* macedonite (PbTiO3): DD-r²SCANH calculated smallest direct gap 4.422 eV
* Ba2TiPtO6 (space group Fm-3m, #225): DD-r²SCANH+SOC calculated smallest direct gap 2.440 eV
* rhombohedral BaBiO3 (space group R-3), +0.75% biaxial strain in the (11-20) plane: r²SCAN+rVV10 (remark: doubtful: the cells may differ in a second way, such as a distortion that only some of them made, so their differences needn't come from the stated change) calculated smallest direct gap 1.276 eV
* ScInN2 (space group R-3m), at 9 GPa: HSE06 hybrid DFT calculated smallest direct gap 4.042 eV
* chalcopyrite MgSiAs2, +1.8% shear strain between [001] and [100]: HSE06 hybrid DFT calculated smallest direct gap 1.792 eV; vs measured: unstrained MgSiAs2 (I-42d): band gap = 1.83 eV
* Sc5InN6 (space group P2/m): r²SCAN0 calculated smallest direct gap 2.533 eV
* Bi3ScS3Te3 (space group Pm): DFT-LDA calculated smallest direct gap 0.949 eV
* CdIn2SnO6 (space group R3): r2SCAN meta-GGA calculated smallest direct gap 1.685 eV
* Cd2HgZn3Te6 (space group P3m1, #156): r2SCAN meta-GGA calculated smallest direct gap 0.832 eV
* Mg3Zn2S3Se2 (space group R3m, #160), -2.25% uniaxial strain along [1-100]: HSE06 hybrid DFT calculated smallest direct gap 3.081 eV
* In3PAsSb (space group Cm, #8): CAM-B3LYP calculated smallest direct gap 2.583 eV
* gamma-Si3N4 (space group Fd-3m): HISS calculated smallest direct gap 5.579 eV; vs measured: band gap = 4.8 eV (c (cubic))
* Rb2ZrClI3Br2 (space group Cm, #8), +3% uniaxial strain along [001]: HISS calculated smallest direct gap 3.383 eV, energy relative to the unstrained cell 1.260 meV/atom, uniaxial stress, positive in tension 0.317 GPa
* β-Al2TiO5, +1.5% biaxial strain in the (100) plane, other dimensions held: DD-r²SCANH calculated smallest direct gap 6.136 eV
* KCdSb (space group P63/mmc, #194): TM calculated smallest direct gap 0.439 eV
* Sc2Se2Te (space group R-3m): LDA (VWN) calculated smallest direct gap 1.304 eV